Simulation summary

compound & space group & system & method & remark & result & lab value \\
\hline
fluorite-type SiO$_2$ & Fm$\bar{3}$m & - & PET-OMAD-S (machine-learned potential) & - & volume 7.8 Å³/atom & SiO2 (P3221): volume 12.56 Å³/atom (diffraction) \\
rock-salt TiN & Fm$\bar{3}$m & - & r²SCAN & - & volume 9.5 Å³/atom & volume 9.51 Å³/atom (diffraction) \\
beta-MgCl$_2$ & P$\bar{3}$m1 & - & PBE+D3(BJ) & - & volume 22.1 Å³/atom & volume 22.68 Å³/atom (diffraction) \\
SnGeS2 & R-3m & - & PBEsol+SOC & doubtful: so small a gap may close between the k-points & calculated band gap 0.06 eV & - \\
monoclinic PbVAs$_2$Cl$_2$ & P2/m & at p = 0.5 GPa & LDA & - & calculated band gap 0.00 eV & - \\
CuPt-ordered GaP$_{0.5}$As$_{0.5}$ & - & - & PBEsol & - & calculated band gap 0.95 eV & GaP0.5As0.5 (alloy, F-43m): band gap 2.0 eV (300 K) \\
tetragonal Al$_2$YLaO$_6$ & I$\bar{4}$2m & - & PBEsol & - & lattice constant a 5.262 Å; lattice constant c 7.546 Å; density 6.005 g/cm³; mean distance to the nearest neighbour 1.995 Å; shortest distance from La to its first shell of neighbours 2.473 Å; longest distance from La to its first shell of neighbours 2.868 Å & - \\
monoclinic ordered Ge$_{0.25}$Si$_{0.75}$ & P2/m & - & GFN1-xTB (tight binding) & without LO-TO splitting & top optical phonon 443 cm-1 & Ge0.25Si0.75 (diamond-type random alloy, Fd-3m): highest zone-centre phonon 502 cm⁻¹ (film, 300 K, Raman scattering) \\
tetragonal SnGaFe$_6$ & P4/mmm & - & LDA & - & net moment 1.71 μB/atom & - \\
rhombohedral NbSnH$_4$ & R$\bar{3}$m & - & PBE & - & density of states within about 0.2 eV of the Fermi level 0.413 states/eV per atom & - \\
monoclinic ordered Hf$_{0.5}$Zr$_{0.5}$O$_2$ & Pc & -0.8% biaxial strain parallel to (001) & r²SCAN & - & longest distance from O to its first shell of neighbours 2.247 Å; strain normal to the (001) plane 0.538 % & - \\
FeNiP2Br2 & Pm & at 6 GPa & PBEsol & - & longest distance from Ni to its first shell of neighbours 2.428 Å; change in volume -6.327 % & - \\
hexagonal WSeS & P$\bar{6}$m2 & - & LDA & doubtful: it includes the strain energy of another functional's geometry & energy of formation -0.80 eV/atom & - \\
TiSTe & - & sheet, uniaxial strain of +1.5% in the sheet plane, transverse to the shortest primitive vector, no Poisson relaxation & rSCAN & - & work function 5.18 eV & - \\
HfZr2TiO8 & I-42m & - & PBEsol & - & volume 10.8 Å³/atom & - \\
orthorhombic SnZr$_4$Hf$_3$ & Pmm2 & - & LDA & doubtful: it includes the strain energy of another functional's geometry & energy of formation -0.10 eV/atom & - \\